PBEsol run on CsICl2 (R-3m) finished: ΔEf = -1.26 eV per atom; vs observed: formation enthalpy -511 kJ/mol (powder, reaction calorimetry with aqueous silver nitrate)
MACE-MPA-0 (machine-learned potential) run on TiTaW2 (No. 99) finished: ΔEf = -0.02 eV per atom